DFT results

Within PBEsol, TiZrHf2O8 (C222) is found to have a lattice parameter a of 5.562 angstrom, a b-axis lattice constant of 10.33 angstrom, a cell parameter along the c axis of 5.571 angstrom, a volumetric mass density of 6.476 g/cm³, a ⟨dNN⟩ of 2.004 angstrom and a minimum distance from Zr to its nearest neighbors of 2.081 angstrom.

alpha-copper(I) tetrachloroaluminate (under uniaxial strain of +1% in the [001] direction) was studied in PBEsol, where its lattice parameter a equals 5.373 angstrom, its cell parameter along the c axis equals 9.975 angstrom, its volumetric mass density equals 2.680 g/cm³, its ⟨dNN⟩ equals 2.182 angstrom, its minimum distance from Cl to its nearest neighbors equals 2.159 angstrom and its distance from Cl to its farthest first-shell neighbor equals 2.297 angstrom. In the lab, unstrained CuAlCl4 (P-42c) shows a = 5.43, c = 10.096 Å (single crystal, single-crystal X-ray diffraction).

Within PBE, NiCo2Rh (Pmm2) is found to have a lattice parameter a of 2.596 angstrom, a b-axis lattice constant of 4.135 angstrom, a cell parameter along the c axis of 4.424 angstrom, a volumetric mass density of 9.774 g/cm³, a ⟨dNN⟩ of 2.518 angstrom and a minimum distance from Co to its nearest neighbors of 2.495 angstrom.

lithium iodide (LiI) (Fm-3m) (under 3 GPa pressure) was studied in r2SCAN, where its lattice parameter a equals 5.783 angstrom, its volumetric mass density equals 4.596 g/cm³, its ⟨dNN⟩ equals 2.892 angstrom, its minimum distance from Li to its nearest neighbors equals 2.892 angstrom, its distance from Li to its farthest first-shell neighbor equals 2.892 angstrom and its ΔV/V0 equals -10.21 %. In the lab, LiI (NaCl structure, Fm-3m) at ambient pressure shows a = 6.012 Å (298 K) and a density of 4.061 g/cm³ (298 K, X-ray density, X-ray diffraction).

strontium stannate (SrSnO3) (Imma) ((001)-plane biaxial strain: -1.5%) was studied in PBE, where its lattice parameter a equals 5.692 angstrom, its b-axis lattice constant equals 8.016 angstrom, its cell parameter along the c axis equals 5.879 angstrom, its volumetric mass density equals 6.298 g/cm³, its ⟨dNN⟩ equals 2.155 angstrom and its minimum distance from Sn to its nearest neighbors equals 2.059 angstrom. When unstrained SrSnO3 (orthorhombic, Pnma) is measured, the density is 6.56 g/cm³ (powder, X-ray density).

Within PBE, Al6SiGe (P-6m2) (under uniaxial strain of +3% in the [1-100] direction) is found to have a lattice parameter a of 5.798 angstrom, a cell parameter along the c axis of 4.719 angstrom, a volumetric mass density of 3.244 g/cm³, a ⟨dNN⟩ of 2.798 angstrom, a minimum distance from Ge to its nearest neighbors of 2.809 angstrom and a distance from Ge to its farthest first-shell neighbor of 2.925 angstrom.

Within rev-vdW-DF2, Sn3Mo2S10 (C2/m) is found to have a lattice parameter a of 22.20 angstrom, a b-axis lattice constant of 3.477 angstrom, a cell parameter along the c axis of 8.430 angstrom, a volumetric mass density of 4.544 g/cm³, a ⟨dNN⟩ of 2.504 angstrom and an angle β between the conventional lattice vectors a and c of 102.7 deg.

Ru6NbTa5 (C2/m) was studied in r2SCAN, where its lattice parameter a equals 12.95 angstrom, its b-axis lattice constant equals 4.313 angstrom, its cell parameter along the c axis equals 8.064 angstrom, its volumetric mass density equals 14.01 g/cm³, its ⟨dNN⟩ equals 2.703 angstrom and its angle β between the conventional lattice vectors a and c equals 122.4 deg.

AlGa2InP4 (Cm) (under 1.5 GPa pressure) was studied in PBEsol, where its lattice parameter a equals 12.97 angstrom, its b-axis lattice constant equals 3.903 angstrom, its cell parameter along the c axis equals 6.754 angstrom, its volumetric mass density equals 3.997 g/cm³ and its ⟨dNN⟩ equals 2.361 angstrom.

Ga2AlInS6 (Cm) was studied in PBEsol, where its lattice parameter a equals 15.68 angstrom, its b-axis lattice constant equals 3.678 angstrom, its cell parameter along the c axis equals 7.068 angstrom, its volumetric mass density equals 3.943 g/cm³, its ⟨dNN⟩ equals 2.317 angstrom and its angle β between the conventional lattice vectors a and c equals 101.9 deg.

L10 NiFe (P4/mmm) (-1% biaxial strain in the (001) plane) was studied in PBEsol, where its lattice parameter a equals 2.448 angstrom, its cell parameter along the c axis equals 3.560 angstrom, its volumetric mass density equals 8.914 g/cm³, its ⟨dNN⟩ equals 2.448 angstrom, its minimum distance from Fe to its nearest neighbors equals 2.448 angstrom and its distance from Fe to its farthest first-shell neighbor equals 2.483 angstrom. In experiments on unstrained NiFe (tetrataenite, P4/mmm), a = 2.533, c = 3.582 Å (X-ray diffraction) and the density is 8.275 g/cm³ (calculated from cell).

In2ZnGeO6 (R-3) was studied in PBE, where its lattice parameter a equals 5.421 angstrom, its cell parameter along the c axis equals 13.70 angstrom, its volumetric mass density equals 6.628 g/cm³ and its ⟨dNN⟩ equals 1.993 angstrom.

Within PBEsol, Ba2ZrTiO6 (Pmm2) (started as Pmm2) is found to have a lattice parameter a of 4.094 angstrom, a b-axis lattice constant of 8.102 angstrom, a cell parameter along the c axis of 4.148 angstrom, a volumetric mass density of 6.152 g/cm³, a ⟨dNN⟩ of 2.138 angstrom and a minimum nearest-neighbour distance for Ti of 1.830 angstrom.

Within PBE, AlInP2 (R3m) ((0001)-plane biaxial strain: -1%) is found to have a lattice parameter a of 4.009 angstrom, a cell parameter along the c axis of 80.00 angstrom, a volumetric mass density of 3.646 g/cm³, a ⟨dNN⟩ of 2.436 angstrom, a minimum distance from In to its nearest neighbors of 2.513 angstrom and a distance from In to its farthest first-shell neighbor of 2.579 angstrom.

Zn4Mn3Fe (P4/mmm) ((001)-plane biaxial strain: +3%) was studied in PBEsol, where its lattice parameter a equals 5.438 angstrom, its cell parameter along the c axis equals 3.443 angstrom, its volumetric mass density equals 7.863 g/cm³, its ⟨dNN⟩ equals 2.576 angstrom, its minimum distance from Mn to its nearest neighbors equals 2.581 angstrom and its distance from Mn to its farthest first-shell neighbor equals 2.719 angstrom.

Within PBE+D3(BJ), AlInO3 (R3m) is found to have a lattice parameter a of 3.155 angstrom, a cell parameter along the c axis of 20.91 angstrom, a volumetric mass density of 5.243 g/cm³ and a ⟨dNN⟩ of 1.992 angstrom.

Within PBE, Cd2SeTe (P3m1) is found to have a lattice parameter a of 4.536 angstrom, a cell parameter along the c axis of 7.424 angstrom, a volumetric mass density of 5.416 g/cm³ and a ⟨dNN⟩ of 2.734 angstrom.

Within PBE, ZnMgSSe (P3m1) is found to have a lattice parameter a of 4.054 angstrom, a cell parameter along the c axis of 6.580 angstrom, a volumetric mass density of 3.559 g/cm³ and a ⟨dNN⟩ of 2.419 angstrom.

Fe4ZrBaP4 (C2/m) ((100)-plane biaxial strain: +0.8%) was studied in PBE, where its lattice parameter a equals 10.56 angstrom, its b-axis lattice constant equals 3.878 angstrom, its cell parameter along the c axis equals 7.847 angstrom, its volumetric mass density equals 6.388 g/cm³, its ⟨dNN⟩ equals 2.357 angstrom and its minimum distance from Zr to its nearest neighbors equals 3.006 angstrom.

Within PBEsol, Sc4GaAl3N8 (Pm) is found to have a lattice parameter a of 6.066 angstrom, a b-axis lattice constant of 3.052 angstrom, a cell parameter along the c axis of 9.144 angstrom, a volumetric mass density of 4.593 g/cm³, a ⟨dNN⟩ of 2.078 angstrom and an angle β between the conventional lattice vectors a and c of 109.1 deg.

ReMo3S5Se3 (P3m1) was studied in PBE+D3(BJ), where its lattice parameter a equals 3.211 angstrom, its cell parameter along the c axis equals 24.43 angstrom, its volumetric mass density equals 6.633 g/cm³, its ⟨dNN⟩ equals 2.440 angstrom, its minimum distance from Mo to its nearest neighbors equals 2.405 angstrom and its distance from Mo to its farthest first-shell neighbor equals 2.523 angstrom.

CdI2-type tin(IV) selenide (under uniaxial strain of -2.25% in the [0001] direction) was studied in PBE+D3(BJ), where its lattice parameter a equals 3.855 angstrom, its cell parameter along the c axis equals 5.872 angstrom, its volumetric mass density equals 6.079 g/cm³, its ⟨dNN⟩ equals 2.733 angstrom, its minimum distance from Se to its nearest neighbors equals 2.733 angstrom and its distance from Se to its farthest first-shell neighbor equals 2.733 angstrom. As measured, unstrained SnSe2 (P-3m1) has a = 3.81, c = 6.14 Å (single crystal). As measured, unstrained SnSe2 (trigonal, P-3m1) has a density of 6.01 g/cm³.

Within LDA, potassium nitrate-IV ((001)-plane biaxial strain: +3%) is found to have a lattice parameter a of 6.057 angstrom, a b-axis lattice constant of 5.420 angstrom, a cell parameter along the c axis of 8.648 angstrom, a volumetric mass density of 2.365 g/cm³, a ⟨dNN⟩ of 1.542 angstrom and a minimum distance from O to its nearest neighbors of 1.249 angstrom. In experiments on KNO3 (Pnma), a = 6.431 Å (on the paper's own axes). In experiments on unstrained KNO3 (Pnma), the density is 2.058 g/cm³ (specific gravity relative to water).

Within PBE, NiHI (P63/mmc) is found to have a lattice parameter a of 4.403 angstrom, a cell parameter along the c axis of 6.457 angstrom, a volumetric mass density of 5.716 g/cm³, a ⟨dNN⟩ of 1.924 angstrom, a minimum distance from H to its nearest neighbors of 1.614 angstrom and a distance from H to its farthest first-shell neighbor of 1.614 angstrom.

rutile MnF2 (P42/mnm) was studied in r2SCAN, where its lattice parameter a equals 4.867 angstrom, its cell parameter along the c axis equals 3.294 angstrom, its volumetric mass density equals 3.956 g/cm³ and its ⟨dNN⟩ equals 2.091 angstrom. When it is measured, a = 4.873, c = 3.31 Å (tetragonal, distorted rutile) and the density is 3.98 g/cm³ (given as specific gravity).

Within PBE+D3(BJ), ZrHf2Se3Te3 (Cm) (under uniaxial strain of -2% in the [010] direction) is found to have a lattice parameter a of 19.86 angstrom, a b-axis lattice constant of 3.721 angstrom, a cell parameter along the c axis of 6.436 angstrom, a volumetric mass density of 7.460 g/cm³, a ⟨dNN⟩ of 2.726 angstrom and a minimum distance from Hf to its nearest neighbors of 2.644 angstrom.

Al2Ga4PAs5 (Cm) ((100)-plane biaxial strain: +3%) was studied in PBEsol, where its lattice parameter a equals 20.49 angstrom, its b-axis lattice constant equals 4.106 angstrom, its cell parameter along the c axis equals 7.100 angstrom, its volumetric mass density equals 4.375 g/cm³, its ⟨dNN⟩ equals 2.440 angstrom and its minimum distance from Al to its nearest neighbors equals 2.382 angstrom.

An isolated sheet of ZIS (ZnIn2S4) was studied in PBE, where its lattice parameter a equals 3.915 angstrom, its ⟨dNN⟩ equals 2.436 angstrom, its geometric thickness (center to center of the outermost atoms) equals 9.679 angstrom, its minimum distance from Zn to its nearest neighbors equals 2.275 angstrom and its distance from Zn to its farthest first-shell neighbor equals 2.275 angstrom.

tetragonal tungsten(VI) oxide (P4/ncc) was studied in PBE, where its lattice parameter a equals 5.320 angstrom, its volumetric mass density equals 6.774 g/cm³ and its ⟨dNN⟩ equals 1.830 angstrom. Experiment gives it a = 5.288, c = 7.863 Å (diffraction). Experiment gives WO3 (P21/c) a density of 7.16 g/cm³ (crystalline, approximate).

AlInN2 (P3m1) was studied in LDA, where its lattice parameter a equals 3.283 angstrom, its cell parameter along the c axis equals 5.412 angstrom, its volumetric mass density equals 5.582 g/cm³ and its ⟨dNN⟩ equals 1.940 angstrom.

Within r²SCAN+D3(BJ), GeGa2Te4 (R-3m) (under 3 GPa pressure) is found to have a lattice parameter a of 3.871 angstrom, a cell parameter along the c axis of 40.63 angstrom, a volumetric mass density of 6.827 g/cm³, a ⟨dNN⟩ of 2.728 angstrom, a minimum distance from Ge to its nearest neighbors of 2.799 angstrom and a distance from Ge to its farthest first-shell neighbor of 2.799 angstrom.

Co6TiGe6 (P6/mmm) was studied in PBEsol, where its lattice parameter a equals 4.961 angstrom, its cell parameter along the c axis equals 7.643 angstrom, its volumetric mass density equals 8.534 g/cm³, its ⟨dNN⟩ equals 2.421 angstrom, its minimum distance from Ti to its nearest neighbors equals 2.550 angstrom and its distance from Ti to its farthest first-shell neighbor equals 3.125 angstrom.